formula & symmetry & measured & functional & longitudinal sound velocity [km/s] & transverse speed of sound [km/s] & Debye temperature T_D [K] \\
\hline
L12 AuCu3 & - & Debye temperature 285 K (ordered L1_2, calorimetric) & revTPSS & 4.51 & 2.20 & 310 \\
YGG (Ga5Y3O12) & - & Debye temperature 585 K (garnet, from elastic constants) & r2SCAN & 7.15 & 3.94 & 578 \\
Nb3Au & Pm-3n & Debye temperature 280 K (A15, calorimetric) & vdW-DF2 & 4.56 & 2.06 & 247 \\
NiLaC2 & Amm2 & Debye temperature 445 K (orthorhombic Amm2, calorimetric, low-temperature specific heat) & optB86b-vdW & 6.09 & 3.46 & 475 \\
LiF & Fm-3m & longitudinal speed of sound 7.203 km/s (rock salt, 297 K, adiabatic, Hill average from single-crystal constants, resonance), transverse speed of sound 4.308 km/s (rock salt, 298 K, adiabatic, Hill average from single-crystal constants, ultrasonic pulse), Debye temperature 730 K & rev-vdW-DF2 & 7.29 & 4.44 & 721 \\
bcc Nb & - & longitudinal speed of sound 4900 m/s (bcc), transverse speed of sound 2092 m/s (293 K), Debye temperature 275 K (compiled low-temperature limit) & BEEF-vdW & 4.96 & 1.85 & 233 \\
skutterudite Os4EuSb12 & - & Debye temperature 304 K (filled skutterudite, single crystal, calorimetric, with separate Einstein mode) & BLYP & 3.84 & 2.14 & 238 \\
rhombohedral Sm & - & longitudinal speed of sound 2.89 km/s, transverse speed of sound 1.618 km/s (293 K), Debye temperature 145 K (293 K, calorimetric) & SCAN & 2.92 & 1.66 & 171 \\